Ga3VO7 in R3m by PET-OMat-S (machine-learned potential) (remark: without LO-TO splitting) → highest Γ-point phonon frequency 961 1/cm
Pd2PtCu in P4/mmm by EAM (force field) → wavenumber of the lowest-lying optical phonon at the Brillouin zone centre (negative if imaginary) 95.62 1/cm
monoclinic MgCaAsO4F in #15 by r2SCAN → atomic volume 12.1 Å3/atom; vs measured: volume = 12.11 Å³/atom (diffraction)
orthorhombic copper germanium selenide, +1% biaxial (001) strain at constant perpendicular cell length by r2SCAN → theoretical band gap 0.00 eV; vs measured: unstrained Cu2GeSe3 (Imm2): band gap = 0.8 eV
Lu2Sn2O7 in C2/m by HISS → incompressibility 133 GPa
Cd2Zn3Te5 in I-4m2 by r2SCAN → wavenumber of the lowest-lying optical phonon at the Brillouin zone centre (negative if imaginary) 32.40 1/cm, mean electronic dielectric constant ε_∞ 7.770, directionally averaged long-wavelength refractive index 2.787
orthorhombic W3S8O in #65, external pressure of 6 GPa by r2SCAN → DOS near E_F (about ±0.4 eV) 0.472 states/eV per atom
orthorhombic AlBN2 in #31 by revTPSS → atomic volume 8.1 Å3/atom